{"formula": "NaBeP", "sg": "P63/mmc", "xc": "DFT-PBEsol", "lowest ω_opt(Γ) (< 0 if imaginary) [cm^-1]": 102.4, "lattice thermal conductivity (κxx + κyy + κzz)/3 at 300 K [W/mK]": 14.34, "300 K lattice thermal conductivity (LTC) transverse to the c axis [W/mK]": 19.06, "κL,c(300 K) [W/mK]": 4.879, "isotopically pure lattice thermal conductivity κ_pure at 300 K, averaged over x, y and z [W/mK]": 14.34}
{"formula": "ZnPbP2", "sg": "I-42d", "case": "(001) biaxial strain, ε = +1%", "xc": "DFT-PBEsol", "remark": "without LO-TO splitting", "highest Γ-point phonon frequency [cm^-1]": 329}
{"formula": "quaternary Heusler MnCoNiSn", "xc": "r2SCAN+rVV10", "magnetization M [Bohr magnetons per atom]": 1.5, "measured": "saturation moment per atom 1.2 μB (5 K, magnetisation isotherm to 50 kOe)"}
{"formula": "Mo3Ir", "sg": "Pm-3n", "xc": "DFT (LDA)", "formation energy per atom [eV atom⁻¹]": -0.1}
{"formula": "ordered In0.625Al0.375Sb", "sg": "R3m", "xc": "PET-MAD-S 1.6 (machine-learned potential)", "c44 [GPa]": 20.07, "Poisson's ratio (Voigt–Reuss–Hill average)": 0.286, "empirically estimated Vickers hardness [GPa]": 3.446, "longitudinal wave speed cL in a polycrystal [km s⁻¹]": 3.849, "S-wave velocity of the polycrystalline material [km s⁻¹]": 2.106, "elastic Debye temperature θD [K]": 218.3}
{"formula": "ordered MgSe0.5Te0.5", "sg": "R-3m", "xc": "SOGGA11", "formation energy per atom [eV atom⁻¹]": -1.2}
{"formula": "Y2ZnTiO6", "sg": "R-3", "xc": "DFT-PBEsol", "elastic Debye temperature θD [K]": 447.4}
{"formula": "WHf3S8", "sg": "P-6m2", "xc": "optB88-vdW", "density of states N(E) averaged over approximately EF ± 0.4 eV [states/eV per atom]": 0.233}